According to r2SCAN+D3(BJ), SbPOCl₈ (Pnma) (at 1.5 gigapascals) has a volume of 23.8 Å³/atom. When SbPOCl8 (Pnma) at ambient pressure is measured, the volume is 26.86 Å³/atom (diffraction).

According to DFT (r2SCAN), ZnGa₂O₄ (Cmcm) has a volume of 9.5 Å³/atom.

At the DFT-PBEsol level, Nb₂SeS (Cm) shows a volume of 16.3 Å³/atom.

According to DFT-PBEsol, Cd2Be2SSe3 (P3m1) has a volume of 21.5 Å³/atom.

At the CHGNet 0.3.0 (machine-learned potential) level, CuS₂O₇ (P-1) (at 3 gigapascals) (remark: doubtful: it relaxed to a cell whose proportions differ from the given one's by over 8%) shows a volume of 12.4 Å³/atom.

At the PET-OMat-S (machine-learned potential) level, Ta₂HfC (P6₃/mmc) (at 15 gigapascals) shows a volume of 14.9 Å³/atom.

At the DFT-PBEsol level, In₃Ga₃NSb₅ (Pmm2) shows a volume of 23.6 Å³/atom.

According to PET-OMat-S (machine-learned potential), Mg2Mn2S3Te (R3m) has a volume of 25.1 Å³/atom.

According to DFT-PBEsol, Cs₄Se₂TeS₃ (P1) (P1 configuration, 25% heteroatomic pairs) has a volume of 35.6 Å³/atom.

According to SevenNet-0 (machine-learned potential), Y₃Cr₅O₁₂ (Ia-3d) has a volume of 12.2 Å³/atom.

According to PET-MAD-S 1.6 (machine-learned potential), Mg3PdGa2Al3 (P-62m) has a volume of 17.7 Å³/atom.

At the SCAN+rVV10 level, ScSbTe (P4/nmm) shows a volume of 25.2 Å³/atom.